First-principles data

formula & space group & experiment & functional & remark & result \\
\hline
BeZnTe₂ & #115 & - & HSE06 hybrid DFT & - & computed least direct gap 2.79 eV; computed band gap with spin-orbit coupling 2.22 eV \\
SrPbO2 & Pmmn & - & HSE06 hybrid DFT & - & computed least direct gap 2.10 eV; computed band gap with spin-orbit coupling 2.07 eV \\
Ga₄BaO₇ & #15 & - & HSE06 hybrid DFT & - & computed least direct gap 4.25 eV; computed band gap with spin-orbit coupling 4.25 eV; density 4.85 g/cm³; energy above competing phases -8 meV/atom \\
BiScO3 & R3c & - & HSE06 hybrid DFT & - & computed least direct gap 4.49 eV; computed band gap with spin-orbit coupling 4.07 eV; density 7.19 g/cm³; energy above competing phases 37 meV/atom \\
Sn₂CaF₆ & #2 & - & HSE06 hybrid DFT & - & computed least direct gap 4.37 eV; computed band gap with spin-orbit coupling 4.28 eV \\
Zn₂TeS & #8 & - & HSE06 hybrid DFT & - & computed least direct gap 2.16 eV \\
Sn₂Hg₃Ag₄Se₉ & #1 & - & HSE06 hybrid DFT & - & computed least direct gap 0.62 eV; computed band gap with spin-orbit coupling 0.54 eV \\
SnCa₄N₄ & #2 & - & HSE06 hybrid DFT & - & computed least direct gap 2.19 eV; computed band gap with spin-orbit coupling 2.19 eV; density 3.73 g/cm³; energy above competing phases -57 meV/atom \\
Hf₇Sr₂O₁₆ & #148 & - & HSE06 hybrid DFT & - & computed least direct gap 6.35 eV; computed band gap with spin-orbit coupling 6.14 eV \\
CuCr2O4 & I41/amd & - & HSE06 hybrid DFT & - & computed least direct gap 2.21 eV \\
MnCa₅O₆ & #12 & - & r2SCANh & - & computed least direct gap 3.96 eV; density 3.68 g/cm³; energy above competing phases 19 meV/atom \\
zinc-blende ZnSe & F-43m & band gap 2.58 eV (298 K) & HSE06 hybrid DFT & - & computed least direct gap 2.42 eV \\
Al₂₀InGd₁₁O₄₈ & #22 & - & HSE06 hybrid DFT & - & computed least direct gap 5.89 eV; computed band gap with spin-orbit coupling 5.87 eV \\
ThTi2O6 & C2/m & - & HSE06 hybrid DFT & - & computed least direct gap 4.95 eV; computed band gap with spin-orbit coupling 4.61 eV \\
calcite-type scandium borate & - & - & HSE06 hybrid DFT & - & computed least direct gap 6.30 eV \\
AgSb₂S₃Cl & #11 & - & HSE06 hybrid DFT & - & computed least direct gap 1.46 eV; computed band gap with spin-orbit coupling 1.07 eV \\
Ga2SiTe & I-42d & - & r2SCANh & - & computed least direct gap 1.66 eV; density 4.77 g/cm³; energy above competing phases 22 meV/atom \\
Cu₉Si₂O₁₁N & #1 & - & r2SCAN meta-GGA & - & computed least direct gap 0.59 eV \\
In₄GeS₄ & #205 & - & HSE06 hybrid DFT & - & computed least direct gap 2.02 eV \\
V₄ZnCu₃O₁₄ & #1 & - & r2SCAN+U & - & computed least direct gap 1.43 eV \\
Ba₃Si₆O₉N₄ & #143 & - & HSE06 hybrid DFT & - & computed least direct gap 6.33 eV \\
CuSr₂O₂Cl & #166 & - & HSE06 hybrid DFT & - & computed least direct gap 4.28 eV; computed band gap with spin-orbit coupling 4.14 eV \\
samarium scandate & #73 & SmScO3 (Pnma): band gap 5.55 eV (film, ellipsometry), optical gap 5.55 eV (from extrapolating the direct absorption edge, at an unstated temperature, by spectroscopic ellipsometry, on a film) & HSE06 hybrid DFT & 4f levels left out & computed least direct gap 5.18 eV; computed band gap with spin-orbit coupling 5.13 eV \\
Sr2Ti3Nb4O18 & P21/c & - & HSE06 hybrid DFT & - & computed least direct gap 4.51 eV \\
thallous phosphate & #173 & - & HSE06 hybrid DFT & - & computed least direct gap 3.76 eV; density 6.76 g/cm³ \\
KCs₂Sb₂Br₉ & #164 & - & HSE06 hybrid DFT & - & computed least direct gap 2.37 eV \\
SnInF₃ & #8 & - & HSE06 hybrid DFT & - & computed least direct gap 3.44 eV \\
SrGa2O4 & P21/c & - & HSE06 hybrid DFT & - & computed least direct gap 4.93 eV \\
FeBiBa₂S₅ & #62 & band gap 1.28 eV (orthorhombic Pnma, powder, UV-vis-NIR absorption) & r2SCANh & - & computed least direct gap 2.21 eV; computed band gap with spin-orbit coupling 2.10 eV; density 4.75 g/cm³ \\
ZnLa₂BaO₅ & #140 & - & HSE06 hybrid DFT & - & computed least direct gap 4.93 eV \\
orthorhombic calcium tin oxide & - & - & HSE06 hybrid DFT & - & computed least direct gap 4.36 eV \\
ZnMgTeSe & #160 & - & HSE06 hybrid DFT & - & computed least direct gap 2.53 eV; computed band gap with spin-orbit coupling 2.24 eV \\